Calculated properties

chalcopyrite CuInSe2 (I-42d); HSE06+D3; atomic volume 23.8 Å3/atom [experiment: volume 24.24 Å³/atom (diffraction)]
MgPdAs (magnesium palladium arsenide) (Pnma, #62); r2SCAN; atomic volume 17.2 Å3/atom